SG4 run on AgAu₃In₈ (space group P422) (remark: doubtful) finished: mean density of states in a window of roughly ±0.4 eV centred on EF = 0.336 states/eV per atom
DFT (r2SCAN) run on Ir₄Rh₅Ni(110) surface (space group P4/mmm), 5.7 Å thick film finished: surface energy = 2.8 J/m2
LDA (VWN) run on TiMo₂S₅Se (space group Cm) finished: computed band gap = 0.0 eV
SevenNet-0 (machine-learned potential) run on Fe₃GaAl (space group R-3m) finished: G_Hill = 41.86 GPa, Hill Young's modulus EH = 112.0 GPa, c11 = 214.8 GPa, c12 = 133.2 GPa, c13 = 49.42 GPa, c33 = 174.0 GPa
TM run on Sr₃Sc₂Cu₂O₅Se₂ (space group I4/mmm), neutral scandium-site vacancy, 28-atom simulation cell (remark: doubtful: the moment doesn't fit the electron count, so bands are partly filled on this k-mesh) finished: net spin magnetic moment per cell = 0.835 μB, highest spin magnetic moment among all atomic sites = 0.314 μB
DFT (PBEsol) run on CuMnNiGeO₆ (space group R3) (remark: not the ground state; doubtful) finished: ΔE_mix vs. R3 CuNi₂GeO₆ and R3 CuMn₂GeO₆ = -27.66 meV per atom
hybrid DFT (HSE06) run on Ta₃Ti₂C₅ (space group R-3m) finished: mean density of states in a window of roughly ±0.4 eV centred on EF = 0.235 states/eV per atom
HSE12s run on Ti₃MoRh(001) surface (space group Cmcm), 8.8 Å thick film finished: work function Φ = 4.5 eV
DFT (PBEsol) run on Na₂LaYTe₂S₂ (space group P2/m) finished: volumetric mass density = 4.312 g/cm³, nearest-neighbor distance averaged over all atoms = 2.905 angstrom, cell parameter a = 7.394 angstrom, unit cell dimension b = 4.254 angstrom, cell length c = 7.594 angstrom, interaxial angle β in the conventional cell = 107.0 deg
optPBE-vdW run on MgCd₂Zn₂Se₅(11-20) surface (space group R3m), 4.1 Å thick film finished: conduction band minimum below the vacuum level = 3.9 eV
DFT (r2SCAN) run on PbGe₂Br₆, neutral bromine-site vacancy (next to 2 Ge and 1 Pb) in a sheet, 27-atom simulation cell (remark: doubtful) finished: net spin magnetic moment per cell = 1 μB
DFT-LDA run on Ca₆SiGeO₂ (space group Fm-3m) finished: bulk modulus K = 72 GPa
hybrid DFT (HSE06) run on α-cristobalite SiO₂(001) surface (space group P4₁2₁2), 10.6 Å thick film finished: conduction band minimum below the vacuum level = 3.8 eV; vs measured: SiO2 (phase not stated): electron affinity = 0.9 eV
DFT (r2SCAN) run on KGa (space group Pnma) finished: computed energy gap between occupied and unoccupied states = 0.000 eV
DFT (r2SCAN) run on enargite-type Cu₃PS₄ finished: cell parameter a = 7.215 angstrom, unit cell dimension b = 6.286 angstrom, cell length c = 6.036 angstrom; vs measured: a = 7.282, b = 6.339, c = 6.075 Å (diffraction, on the paper's own axes)
DFT (PBEsol) run on Ru₂Pt₃(10-11) surface (space group R-3m), 7.0 Å thick film finished: work function Φ = 5.3 eV